Calculated properties

[LDA against the same structure] Li2HfO3 (C2/c, #15), compare: structure: LDA energy relative to the lower-energy structure reported for its trial = -7 meV/atom
[r²SCANh] Li3TlO2 (C2/m, #12): heat of formation = -1.63 eV atom⁻¹
[r²SCAN] Mn5Sb2O12 (I41/acd): density = 5.47 g/cm³, formation energy ΔE_cp relative to the most competing phases = 145 meV/atom, cohesive energy = 4.66 eV atom⁻¹
[r²SCAN+rVV10] Gd2SnI2 (P-3m1): heat of formation = -1.28 eV atom⁻¹
[r²SCAN+rVV10] Rb2BaMgBr6 (Fm-3m, #225): V/N = 37.4 Å³/atom
[HSE06] BiSI (I41md, #109): theoretical energy gap = 2.47 eV [expt.: BiSI (Pnma): band gap = 1.59 eV]
[r²SCAN] NaFe2Pd3 (P6/mmm, #191): density = 7.31 g/cm³, formation energy ΔE_cp relative to the most competing phases = 181 meV/atom, cohesive energy = 3.73 eV atom⁻¹, total DOS at the Fermi energy = 0.55 per eV per atom
[r²SCAN+U] Sr2Fe2O5 (Pmmm, #47): density = 5.26 g/cm³, formation energy ΔE_cp relative to the most competing phases = 90 meV/atom, total DOS at the Fermi energy = 0.06 per eV per atom
[r²SCAN+rVV10] Rb2LiVO4 (Cmc21, #36): density = 3.69 g/cm³, cohesive energy = 4.92 eV atom⁻¹
[r²SCAN] LaCrC2 (Amm2, #38): V/N = 14.8 Å³/atom
[r²SCAN+U] V4OF6 (P4/mmm, #123): heat of formation = -2.49 eV atom⁻¹
[r²SCAN+U] Rb3V(O2)4 (I-42m, #121): V/N = 15.9 Å³/atom
[HSE06] NaCuTiSe3 (Cmcm, #63): theoretical energy gap = 0.22 eV
[PBEsol] Ti3RhN (Cmcm, #63): density = 6.61 g/cm³, total DOS at the Fermi energy = 0.53 per eV per atom
[r²SCAN+U] Cr2V3O6 (C2/m): heat of formation = -2.19 eV atom⁻¹
[GW (G0W0@r²SCAN)] fergusonite ErNbO4 (remark: 4f levels left out): theoretical energy gap = 5.76 eV